cubic NbHfLaKO₆ (F4̄3m) (at p = 2.5 GPa) was studied in PBEsol, where its lattice constant a equals 8.053 Å, its density equals 6.937 g/cm³ and its mean distance to the nearest neighbour equals 2.164 Å.

Within PBE, orthorhombic CaCO₃ (Ama2) (-1% biaxial strain parallel to (001)) is found to have a lattice constant a of 8.441 Å, a lattice constant b of 6.482 Å, a lattice constant c of 4.652 Å, a density of 2.612 g/cm³, a mean distance to the nearest neighbour of 1.512 Å and a shortest distance from Ca to its first shell of neighbours of 2.365 Å. Experimentally, CaCO3 (Ama2) has a = 8.491, b = 6.391, c = 4.503 Å (diffraction, on the paper's own axes). Experimentally, unstrained CaCO3 (vaterite) has a density of 2.645 g/cm³ (298 K).

Within PBE, monoclinic Hf₃ZrSi₄ (Pm) (+2.4% biaxial strain parallel to (001)) is found to have a lattice constant a of 5.396 Å, a lattice constant b of 3.890 Å, a lattice constant c of 6.807 Å, a density of 8.588 g/cm³, a mean distance to the nearest neighbour of 2.633 Å and a shortest distance from Zr to its first shell of neighbours of 2.742 Å.

trigonal Mn₂Pr₄As₅ (P3̄m1) was studied in PBE, where its lattice constant a equals 4.257 Å and its lattice constant c equals 17.54 Å. As measured, Mn2Pr4As5 (P-3m1) has a = 4.246, c = 17.403 Å (powder X-ray diffraction).

orthorhombic AuCoNbY (Amm2) (at p = 3 GPa) was studied in r2SCAN, where its lattice constant a equals 4.029 Å, its lattice constant b equals 3.333 Å, its lattice constant c equals 10.91 Å, its density equals 9.922 g/cm³, its mean distance to the nearest neighbour equals 2.641 Å and its shortest distance from Co to its first shell of neighbours equals 2.599 Å.

Within PBE, NbVN2 (P3m1) is found to have a lattice constant a of 3.107 Å, a lattice constant c of 5.722 Å, a density of 5.965 g/cm³ and a mean distance to the nearest neighbour of 1.909 Å.

Within PBE+D3(BJ), 1T-NbTe₂ (P3̄m1) (-1.5% biaxial strain parallel to (0001)) is found to have a lattice constant a of 3.580 Å, a lattice constant c of 6.678 Å, a density of 7.800 g/cm³, a mean distance to the nearest neighbour of 2.782 Å, a shortest distance from Nb to its first shell of neighbours of 2.782 Å and a longest distance from Nb to its first shell of neighbours of 2.782 Å. As measured, NbTe2 (P-3m1) has a = 3.66 Å (nanostructure). As measured, unstrained NbTe2 (hexagonal) has a density of 7.62 g/cm³.

orthorhombic Ti₂SnPb₃O₉ (Pmm2) (+1.2% biaxial strain parallel to (010)) was studied in PBE, where its lattice constant a equals 3.912 Å, its lattice constant b equals 11.49 Å, its lattice constant c equals 4.951 Å, its density equals 7.314 g/cm³, its mean distance to the nearest neighbour equals 2.026 Å and its shortest distance from Pb to its first shell of neighbours equals 2.468 Å.